Calculated properties

Calculations on antifluorite Mg2Ge with WC (remark: doubtful: the gap is so narrow that the bands may be crossed or inverted) yield a calculated band gap of 0.09 eV. Experiment gives it a band gap of 0.74 eV (extrapolated to 0 K). Calculations on MnCo5 [P-62m] with LDA (VWN) yield a calculated band gap of 0.00 eV. Calculations on CdMgZnSSe2 [Cc, #9] (+1.5% uniaxial strain along [010]) with HSE yield a calculated band gap of 2.64 eV. Calculations on antifluorite Rb2Te with DD-r²SCANH yield a calculated band gap of 3.65 eV. In experiments on Rb2Te (phase not stated), the band gap is 3.3 eV. Calculations on AlNi3Pt4 [I4/mmm, #139] with GGA-PBEsol yield a calculated band gap of 0.00 eV. With HSE, we obtain for Pd2PtCu [P4/mmm, #123] (on the lattice of Pd2PtAu) a calculated band gap of 0.00 eV. With RS-DDH, we obtain for CuAgB2O4 [C2, #5] a calculated band gap of 4.50 eV. With GGA-PBEsol, we obtain for LaCuZnGa2 [I-4m2] a calculated band gap of 0.00 eV. Calculations on Tl3InH4S4 [P1, #1] with HSE06+D3(BJ) yield a calculated band gap of 1.59 eV. With HSE, we obtain for HfPbO4 [I4_1/a, #88] a calculated band gap of 2.84 eV. Calculations on CsLaSe2 [P-3m1, #164] with HSE yield a calculated band gap of 3.08 eV. With r²SCAN-L, we obtain for Al3NPAs [Imm2, #44] a calculated band gap of 0.72 eV. Calculations on AgIn2PSe2 [I-4m2] (+1% biaxial strain in the (001) plane, other dimensions held) with HSE yield a calculated band gap of 0.80 eV. Calculations on BaLa2SnO6 [R3, #146] with r²SCAN+rVV10 yield a calculated band gap of 3.81 eV. With optPBE-vdW, we obtain for Ba2Zn3Si [P-6m2, #187] a calculated band gap of 0.00 eV. With HISS, we obtain for Rh3In [Pm-3m, #221] (on the lattice of Pt3In) a calculated band gap of 0.00 eV.